First-principles data

- K2NiF4-type Ca₂GeO₄: r²SCAN incompressibility 155 GPa
- Al₄Au₄Sr₃ (Immm, No. 71): r²SCAN incompressibility 70 GPa
- Hf₅N₆Ta (C2/m, No. 12): r²SCAN incompressibility 291 GPa
- Ba2Ir3O10 (C2/m): r²SCAN incompressibility 131 GPa
- SSiZr (P4/nmm, No. 129): r2SCAN+rVV10 incompressibility 137 GPa; vs expt.: bulk modulus = 141 GPa (tetragonal PbFCl-type, high-pressure synchrotron XRD)
- Bi8Se3 (R-3m): r2SCAN+rVV10 incompressibility 37 GPa
- Ba₃Bi₂Se₆ (C2/m, No. 12): r2SCAN+rVV10 incompressibility 44 GPa
- ordered Cd₀.₂₅Zn₀.₇₅Te (I-42m, No. 121): r²SCAN incompressibility 47 GPa